DFT results

Calculations on LaFe4Al8 in I4/mmm (biaxial ε_∥ = -1.5%, (001) plane) with PBEsol yield a volume per atom of 14.4 A^3/atom.

With r2SCAN, we obtain for Ba2Zn7Sn in P-4m2 (fixed Ba2Zn7Al cell) a N(E) within ~0.2 eV of E_F of 0.628 states/eV per atom.

Calculations on Pb4SnSe2Te3 in R-3m with r2SCAN yield an enthalpy of formation of -0.51 eV/atom.

Calculations on YTaO4 in P2_1 with LAK (remark: doubtful: it includes the strain energy of another functional's geometry) yield an enthalpy of formation of -3.55 eV/atom. As measured, YTaO4 (M' monoclinic, P2/c) has a formation enthalpy of -2067 kJ/mol, or -3.571 eV/atom (powder, 298 K, oxide melt solution calorimetry with literature oxide enthalpies).

Calculations on FeCuSi in Cmcm (at 16 GPa) with r2SCAN yield a N(E) within ~0.4 eV of E_F of 0.412 states/eV per atom and a largest on-site spin moment of 2.160 Bohr magnetons.

Calculations on SrNiCuAu in Pm with LDA yield a volume per atom of 19.7 A^3/atom.

With r2SCAN+D4, we obtain for C6H14N4O4S2 in P-1 (at a pressure of 2 GPa) a calculated minimum direct energy gap of 2.725 eV.

Calculations on GdPd2Si2 in I4/mmm with HSE06 yield a volume per atom of 17.2 A^3/atom.

Calculations on NiFe2Se4 in C2/m with LDA+SOC yield a net magnetic moment μ of 0.50 μB per atom.

Calculations on Ta3TiC2Si2 in P3m1 with PET-OMat-S (machine-learned potential) yield an incompressibility of 204 GPa.

Calculations on Ba3SiS4O in R3m with HSE06 yield a volume per atom of 28.0 A^3/atom.

Calculations on Co2Ga2Ge in P-3m1 with MACE-MPA-0 (machine-learned potential) yield a volume per atom of 13.7 A^3/atom.

With PBEsol, we obtain for GaAl2PAs2 in Imm2 (-3% biaxial strain in (100), no Poisson relaxation) a static k value of 11.6.

With PBEsol, we obtain for Heusler MnCo2Si a volume per atom of 10.7 A^3/atom. When it is measured, the volume is 11.09 Å³/atom (diffraction).

Calculations on CaCuAs in P-6m2 with LDA yield an incompressibility of 77 GPa.

With WC, we obtain for TlMnF3 in Pm-3m a largest on-site spin moment of 4.309 Bohr magnetons. As measured, it has an ordered moment of 4.9 μB (for Mn, neutron powder diffraction).